First-principles data

Mn2SSe2, sheet, two layers, parallel, Se over S / LDA / net magnetic moment: 1.23 μB/atom
Hf$_2$GaC in R3m, #160 / PBEsol / formation energy: -0.78 eV/atom
ZrSe in Cmcm / LAK / density of states within about 0.4 eV of the Fermi level: 0.367 states/eV per atom
SrCuP in P$\bar{6}$m2, #187 / r2SCAN / formation energy: -0.94 eV/atom
SrCaGe2N2 in P4mm, 1 + 1 superlattice / vdW-DF3-opt1 / density of states within about 0.4 eV of the Fermi level: 0.181 states/eV per atom
TaNbWAl in P4mm, #99, superlattice period 1 + 1 / r2SCAN / density: 11.94 g/cm³ / mean distance to the nearest neighbour: 2.795 Å / lattice constant a: 3.335 Å / lattice constant c: 6.058 Å / mean distance from Ta to its 14 nearest neighbours: 2.987 Å / mean distance from Nb to its 14 nearest neighbours: 2.988 Å
AgAlO$_2$ in P6$_3$/mmc, #194 / r2SCAN / volume: 11.0 Å³/atom; vs experiment: volume = 11.09 Å³/atom (diffraction)
kotulskite (PdTe) in P63/mmc / r2SCAN / volume: 21.8 Å³/atom; vs experiment: volume = 21.17 Å³/atom (diffraction)
AgAuIn$_4$ in P$\bar{3}$m1, #164, superlattice period 2 + 2 / PET-OMAD-S (machine-learned potential) / formation energy: -0.03 eV/atom
Tl$_2$K$_2$SeS in Pmc2$_1$, #26, superlattice period 1 + 1 / r2SCAN / density: 5.191 g/cm³ / mean distance to the nearest neighbour: 3.012 Å / lattice constant a: 4.920 Å / lattice constant b: 10.45 Å / lattice constant c: 7.440 Å / mean distance from S to its 7 nearest neighbours: 3.128 Å
NbRu$_2$Zn in P4/mmm, #123 / PBEsol / volume: 14.3 Å³/atom
Ba2Sr2AgAuO4F2 in Cm, 2 + 2 superlattice / HLE17 / mean electron effective mass: 1.13 m_e
Zn$_2$Cd$_2$SeTe$_3$ in R3m, #160, superlattice period 2 + 2 / PBEsol / elastic constant C33: 85.57 GPa / elastic constant C44: 14.75 GPa / highest zone-centre vibration of the computed cell: 216.5 cm⁻¹ / median energy of the optical transitions: 4.216 eV / Poisson's ratio (Hill average): 0.333 / longitudinal speed of sound in a polycrystal: 3.540 km/s
wurtzite ZnS in P6$_3$mc, #186 / WC / hole mass (harmonic mean over directions): 0.452 m_e / shear modulus (Hill average): 32.85 GPa / Young's modulus (Hill average): 85.70 GPa / elastic constant C11: 115.2 GPa / elastic constant C12: 52.43 GPa / elastic constant C13: 45.23 GPa; vs experiment: hole mass = 0.49 m_e (in the basal plane, top), shear modulus = 33.3 GPa (single crystal), Young's modulus = 87.3 GPa (single crystal), C11 = 124 GPa (wurtzite (2H), single crystal, 298 K), C12 = 66.3 GPa, C13 = 50.9 GPa
rock-salt CdO / MS2 / density of states within about 0.4 eV of the Fermi level: 0.293 states/eV per atom
ordered Mg$_{0.75}$Zn$_{0.25}$Se in P$\bar{4}$3m, #215 / PBEsol+D3(BJ) / mean electron effective mass: 0.16 m_e